DFT results

With LAK, we obtain for Li<sub>2</sub>AuSn (F-43m) a volume of 18 A^3/atom. Experimentally, it has a volume of 16.68 Å³/atom (diffraction).